Simulation summary

Task: estimate the PET-OMat-S (machine-learned potential) result for Cr6SnSi [P-3].
Answer: E$_{form}$ -0.02 eV/atom

Task: estimate the HSE06+BSE result for LuGdO$_3$ [P6$_3$/mmc] (at the lattice parameters of GdScO$_3$).
Answer: RI at 589 nm (incl. excitons) 2.005

Q: What does SevenNet-l3i5 (machine-learned potential) give for VCoGe2 [P4/nmm] (-0.5% biaxial strain in the (001) plane)?
A: The mean atomic volume is 14.0 Å^3/atom.

Experimentally, CuInTe2 (I-42d) has a volume of 29.33 Å³/atom (diffraction).
Q: What does CHGNet 0.3.0 (machine-learned potential) give for CuInTe2 [I-42d]?
A: The mean atomic volume is 31.2 Å^3/atom.

Q: What does TASK give for wurtzite magnesium selenide (uniaxial [11$\bar{2}$0] strain of -2.25%)?
A: The m$_e$* is 0.26 m₀.

Task: estimate the r2SCAN0 result for Sc$_3$BiO$_6$ [R$\bar{3}$] (at the lattice parameters of YSc$_3$O$_6$).
Answer: strong-absorption edge at α = 10 × 10⁴ cm⁻¹ 5.837 eV, optical reflectivity at a wavelength of 589 nm 12.22 %, n(589 nm) 2.075, extinction coefficient κ (λ = 589 nm) 0.000, n(193 nm) 2.811 and extinction coefficient κ (λ = 193 nm) 0.524

Task: estimate the OFR2 result for HgLi$_2$SiS$_3$Se [Cm] (Cm-ordered, unlike-pair fraction 50%) (remark: doubtful: it includes the strain energy of another functional's geometry).
Answer: energy per atom referenced to the Cm-ordered phase with 67% unlike pairs 11.45 meV per atom

Q: What does SevenNet-0 (machine-learned potential) give for CuInO [P2$_1$/m] (remark: doubtful: it relaxed to a cell whose proportions differ from the given one's by over 8%)?
A: The mean atomic volume is 16.7 Å^3/atom.

In experiments on BaZrO3 (Pm-3m), the Debye temperature is 544 K (from elastic constants, ultrasonic pulse echo).
Q: What does HSE06 give for barium zirconium oxide [I4/mcm] (remark: doubtful: two programs disagree under PBEsol)?
A: The elastic Debye temperature θ$_D$ is 533.0 K.

Task: estimate the SevenNet-0 (machine-learned potential) result for Pd$_5$Co [R32] ((0001) biaxial strain, ε$_∥$ = -3%, ε$_⊥$ = 0).
Answer: E(ε) − E(0) 36.50 meV per atom and mean in-plane stress (negative in compression) -14.28 GPa

Task: estimate the LDA result for Rb2CuMnCl6 [P-3m1].
Answer: total magnetic moment per atom 0.40 μB per atom

Task: estimate the HSE06 result for Re$_2$HfS$_3$Se$_2$Te [Cm] (-0.8% (001) biaxial strain).
Answer: theoretical E$_g$ (direct) 1.480 eV